crystal  space group  system  method  remark  result  experimental value
In2S3  R-3c  (0001) surface, 8.8 Å film  PBE0@PBE  -  conduction band minimum below the vacuum level 4.4 eV  -
Mg2Pb  P-3m1  (10-10) surface, 8.8 Å film  DFT-r2SCAN  -  surface energy per unit area 0.6 J m-2  -
α-quartz GeO2  P3121  N substituting for O, 1 in 18  PBE0@PBE  doubtful  computed maximum gap around the Fermi energy 3.903 eV  undoped GeO2 (hexagonal, quartz type, P3121): band gap = 6.6 eV
beta-TaNO  P21/c  (001) surface, 7.7 Å film  HSE06@PBE  -  conduction band minimum below the vacuum level 4.4 eV  -
NiPtGeSi  #99  -  DFT-PBEsol  -  lowest optical phonon frequency at Γ (imaginary shown as negative) 88.23 cm-1  -
LiNbO3-type GaFeO3  R3c  -  DFT-PBE  not the ground state; doubtful: it includes the strain energy of another functional's geometry  energy relative to the composition-weighted average of Fe2O3 and Ga2O3 in their R-3c forms 53.43 meV per atom  -
TaNb3C4  R-3m  -  DFT-r2SCAN  -  DOS near E_F (about ±0.2 eV) 0.343 states/eV per atom  -
NbCoO4  #12  (100) face, 17.3 Å slab  DFT-HSE06  doubtful: the cells may differ in a second way, such as a distortion that only some of them made, so their differences needn't come from the stated change  conduction band minimum below the vacuum level 7.2 eV  -
ZnGeN2  #160  -  PET-MAD-S 1.6 (machine-learned potential)  without LO-TO splitting  highest Γ-point phonon frequency 801 cm-1  ZnGeN2 (Pna21): highest zone-centre phonon = 785.9 cm⁻¹ (single crystal, polarized micro-Raman)
ZnSiN2  #14  -  PET-MAD-S 1.6 (machine-learned potential)  -  θ_D from elastic constants 667.6 K  -
CuInS2  P63/mmc  (11-20) surface, 9.8 Å film  DFT-PBE  -  VBM depth below vacuum 5.5 eV  CuInS2 (I-42d): ionisation energy = 5.05 eV
α-Pt2Si  -  (100) face, 9.9 Å slab  DFT-PBEsol  -  vacuum work function 5.2 eV  Pt2Si (I4/mmm): work function = 5.6 eV (approximate mid-value of reported values)